First-principles data

formula & symmetry & case & method & remark & result & measured \\
\hline
Rh2O3(II)-type In$_2$O$_3$ & - & under biaxial strain of +3% in the (001) plane & PBE0 & - & theoretical direct gap E$_g$,dir 2.929 eV & unstrained In2O3 (cubic bixbyite, Ia-3): band gap 2.9 eV \\
monoclinic BiO$_2$ & No. 15 & - & DD-RSH-CAM & - & theoretical E$_g$ 2.90 eV & optical gap 2.0 eV (at an unstated temperature) \\
cubic AlZn$_7$ & No. 225 & - & PET-MAD-S 1.6 (machine-learned potential) & - & G$_{VRH}$ 16.74 GPa; VRH-averaged elastic modulus E 46.65 GPa; elastic constant C$_{11}$ 134.3 GPa; elastic constant C$_{12}$ 42.19 GPa; elastic constant C$_{44}$ 7.13 GPa; ν (Hill average) 0.393 & - \\
SrCa3Zn2 & P4/mmm & - & HSE03+SOC & - & near-Fermi-level density of states (DOS, window half-width ≈ 0.2 eV) 0.697 states/eV per atom & - \\
rhombohedral NbS$_2$ & No. 166 & 0.5 GPa & r2SCAN+D3(BJ) & - & relative volume variation -1.173 % & - \\
TiTa2Nb3 & P4/mmm & on the lattice of TiTa2Mo3 & DFT-PBEsol & - & theoretical E$_g$ 0.00 eV & - \\
Ca2Bi2O7 & C2/m & - & TASK & doubtful & hole effective mass m$_h$* harmonically averaged over directions 2.714 m_0 & - \\
CaNaRb2F6 & Fm-3m, #225 & 12 GPa & AM05 & - & V/N 14.4 A^3/atom & - \\
CrCuSe4 & P2/m & - & PBEsol+SOC & - & magnetic moment per atom 0.00 μB per atom & - \\
orthorhombic CuCa$_2$O$_3$ & No. 71 & under uniaxial strain of -3% in the [100] direction & HSEsol & - & near-Fermi-level density of states (DOS, window half-width ≈ 0.2 eV) 0.084 states/eV per atom; total energy per atom referenced to zero strain 6.750 meV per atom; longitudinal stress in uniaxial tension (+) or compression (−) -6.101 GPa & - \\
Cd2HgSnS4 & Pmm2 & - & DFT-HSE06 & without LO-TO splitting & maximum zone-center phonon frequency (no LO-TO splitting) 279 cm-1 & - \\
Cd2Hg2ZnS5 & I-4m2 & -1.5% biaxial strain in the (001) plane, other dimensions held & DFT-HSE06 & - & theoretical direct gap E$_g$,dir 1.535 eV; total energy per atom referenced to zero strain 4.646 meV per atom; mean in-plane stress (negative in compression) -2.096 GPa & - \\
rhombohedral GaTi$_2$C & No. 160 & - & DFT-PBEsol & - & V/N 13.4 A^3/atom & - \\
Mo4Al3 & P6/mmm & - & PET-MAD-S 1.6 (machine-learned potential) & - & lowest q = 0 optical phonon frequency ν$_{opt}$ (minus sign if imaginary) 155.7 cm-1 & - \\
trigonal ordered Cd$_{0.2}$Zn$_{0.8}$Te & No. 156 & under biaxial strain of -2% in the (0001) plane & r2SCAN+rVV10 & - & theoretical E$_g$ 1.35 eV & - \\
hexagonal Ru$_3$Ta & No. 194 & - & PBEsol+DMFT & - & highest long-lived on-site d-electron moment in the paramagnetic (PM) phase 0.133 Bohr magnetons; largest equal-time local magnetic moment of any d shell 1.537 Bohr magnetons; quasiparticle mass renormalization 1.165 & - \\
cubic AlFe$_2$V & No. 225 & - & DFT-r2SCAN & - & V/N 11.3 A^3/atom & - \\
GeSi3O8 & C2/m & - & DFT-HSE06 & - & theoretical E$_g$ 6.17 eV & - \\
tetragonal Bi$_2$GaBaLi & No. 119 & - & r2SCAN+D3(BJ) & doubtful: it includes the strain energy of another functional's geometry & enthalpy of formation -0.66 eV/atom & - \\
MnNi2 & Fd-3m & - & r2SCAN+SOC & not the ground state & theoretical E$_g$ 0.00 eV & - \\
monoclinic ZrSSe & No. 11 & under biaxial strain of +1.5% in the (100) plane & optPBE-vdW & - & lowest q = 0 optical phonon frequency ν$_{opt}$ (minus sign if imaginary) 59.69 cm-1 & - \\
hexagonal MgSrOTe & No. 186 & - & vdW-DF2 & - & V/N 26.4 A^3/atom & - \\
Sr2PtZnN & P4/mmm & - & DFT-PBEsol & - & ρ$_{calc}$ 6.818 g/cm^3; mean nearest-neighbour (NN) spacing 2.493 Å; lattice constant a 5.350 Å; unit cell dimension c 3.826 Å; ⟨d⟩ from the Pt site to its 2 NNs 1.913 Å & - \\
alpha-GaAgO$_2$ & No. 166 & under uniaxial strain of -2% in the [0001] direction & DFT-r2SCAN & - & total energy per atom referenced to zero strain 6.337 meV per atom; longitudinal stress in uniaxial tension (+) or compression (−) -8.475 GPa & - \\